Computed values

Co$_3$AsP in Fd-3m by r²SCAN+rVV10 => crystal density 6.98 g/cm^3, E$_{compound}$ − E$_{competing}$ phases 223 meV atom⁻¹, cohesive energy of the solid 4.46 eV per atom, N(E$_F$) 0.40 per eV per atom
Nb-Mn-Be-Al compound Nb$_2$MnBe$_2$Al in Cmcm by PBEsol => shear modulus 98 GPa, Young's modulus E 245 GPa
copper magnesium chromium telluride (CuMgCrTe$_3$) in P-31m by r²SCAN+rVV10 => calculated direct band gap 0.67 eV
indium ruthenium niobium oxide (In$_2$RuNbO$_8$) in P2/c by r²SCAN => maximum local magnetic moment 1.43 μ_B, saturation magnetization 0.00 T, energy gain of the FM state over the most stable alternative spin configuration -42.2 meV per magnetic atom
magnesium vanadium oxide (Mg$_2$VO$_3$) in P-3m1 by r²SCANh => calculated E$_{gap}$ 3.08 eV
Cu2FeAlO5 in Cc by r²SCAN+U => V/N 10.2 A^3/atom
cobalt gallium boride (Co$_2$GaB) in P-3m1 by r²SCAN => crystal density 7.84 g/cm^3, E$_{compound}$ − E$_{competing}$ phases 223 meV atom⁻¹, cohesive energy of the solid 4.64 eV per atom, N(E$_F$) 0.46 per eV per atom
FeBeSi in P4/nmm by r²SCAN => calculated E$_{gap}$ 0.19 eV
ordered In$_{0.25}$Ga$_{0.75}$N in Cm by r²SCAN => net spin moment 0.00 μB per atom
aluminum silicide (AlSi$_3$) in Pmma by r²SCAN => V/N 19.2 A^3/atom
lithium iron germanide (LiFe$_2$Ge) in Pmmn, (001)-oriented surface by r²SCAN => workfunction 3.77 eV
C$_{28}$H$_{26}$O$_2$N$_8$S$_{16}$ in P-1 by HSE06+D3 => net spin moment 0.00 μB per atom
magnesium vanadium oxide (MgV$_4$O$_{10}$) in P-1 by r²SCAN+U => shear modulus 51 GPa, Young's modulus E 125 GPa
Sr2ZnO2(SeO4) in P1 by r²SCAN => crystal density 4.70 g/cm^3, E$_{compound}$ − E$_{competing}$ phases 76 meV atom⁻¹, cohesive energy of the solid 4.43 eV per atom
HfTa$_2$N$_4$H$_2$ in R-3m by PBEsol => crystal density 11.48 g/cm^3, E$_{compound}$ − E$_{competing}$ phases 23 meV atom⁻¹
L12 Pt$_3$Sn in Pm-3m by r²SCAN => shear modulus 64 GPa, Young's modulus E 176 GPa
Sr-Sn compound SrSn$_2$ in R-3m by r²SCAN => net spin moment 0.00 μB per atom
ScSiO$_3$ in C2/m by r²SCAN => V/N 11.8 A^3/atom
cristobalite-like boron orthophosphate by r²SCAN+rVV10 => bulk modulus B$_0$ 67 GPa [experimental value: bulk modulus 56 GPa (powder, high-pressure X-ray diffraction)]
silver chromium vanadium selenide (AgCrVSe$_4$) in Imma by r²SCAN+rVV10 => maximum local magnetic moment 2.93 μ_B, saturation magnetization 0.33 T, absolute spin polarisation at the Fermi level 57 %, energy gain of the FM state over the most stable alternative spin configuration 44 meV per magnetic atom
GeIr2O5 in Cmcm by r²SCAN => net spin moment 0.00 μB per atom
Sr$_5$PtC$_2$S$_2$ in Cmcm by r²SCAN => formation energy from the elements -1.18 eV per atom
yttrium copper oxide (YCu$_3$O$_6$) in P31m by r²SCAN => formation energy from the elements -1.47 eV per atom
indium aluminum oxide (In$_2$AlO$_4$) in P-1 by r²SCAN => crystal density 6.04 g/cm^3, E$_{compound}$ − E$_{competing}$ phases 99 meV atom⁻¹, cohesive energy of the solid 5.01 eV per atom